First-principles data

vdW-DF2 predicts that BaSr2CaS4 (space group Cmmm) has a ΔE_mix vs. Cmmm BaSr3S4 and Cmmm BaCa3S4 of -5.021 meV atom⁻¹. DFT-HSE06 predicts that K4GaBr5 (space group I4) (+3% biaxial strain in the (001) plane, other dimensions held) has a calculated E_gap of 4.47 eV. DFT-PBEsol predicts that tetragonal CoRuAu2 (space group I-4m2) (remark: without LO-TO splitting) has a highest phonon wavenumber at q = 0 (without LO–TO splitting) of 193 cm⁻¹. r²SCAN+rVV10 gives orthorhombic Zn2Al (space group Cmmm) a V/N of 14.9 Å3/atom. EAM (force field) predicts that monoclinic TaAu5 (space group C2/m) (remark: doubtful: it relaxed to a cell whose proportions differ from the given one's by over 8%) has a lowest zone-centre optic mode frequency (negative when imaginary) of 17.42 cm⁻¹. PET-MAD-S 1.6+D3(BJ) (machine-learned potential) predicts that trigonal Bi2STeF2 (space group P3m1) has a c44 of 4.14 GPa and a Voigt-Reuss-Hill Poisson ratio ν_VRH of 0.355. DFT-PBEsol gives PtCoO2 (space group R-3m) (-1.5% biaxial strain in the (10-10) plane) a V/N of 9.9 Å3/atom. DFT-r2SCAN gives tetragonal BeO (beryllia) (space group P42/mnm) (under 5 GPa) a V/N of 7.0 Å3/atom. As measured, BeO (P42/mnm) at ambient pressure has a volume of 6.97 Å³/atom (diffraction). DD-r²SCANH predicts that GaAl2N3 (space group P4/nmm) (at 10 GPa) has a calculated direct band gap of 4.737 eV. Measurements on GaAl2N3 (alloy, P63mc) find a band gap of 4.87 eV (film, optical transmittance and reflectance). optB88-vdW gives rhombohedral Y3ScO6 (space group R-3) (uniaxially strained by -1% along [11-20]) a calculated E_gap of 4.63 eV. DFT-HSE06 gives Sc2HfVO (space group P4/mmm) (remark: not the ground state; doubtful: it includes the strain energy of another functional's geometry) a formation energy of -1.17 eV/atom. DFT-PBEsol gives tetragonal PtRh3 (space group P4/mmm) (fixed PtAu3 cell) a calculated E_gap of 0.00 eV. Stillinger-Weber (force field) gives HgZnTe2 (space group P-4m2) (remark: without LO-TO splitting) a highest phonon wavenumber at q = 0 (without LO–TO splitting) of 268 cm⁻¹. DFT (LDA) gives monoclinic MgPb5SSe5 (space group P2/m) (biaxial ε_∥ = +3%, (001) plane) a strain-induced change in total energy of 11.56 meV atom⁻¹ and an average in-plane stress (tensile positive) of 2.340 GPa. DFT-PBEsol predicts that cubic TiTaMnPt (space group F-43m) has a V/N of 14.8 Å3/atom. r²SCAN+SOC gives tetragonal Y3Pd2Zn (space group P4/mmm) a formation energy of -0.74 eV/atom.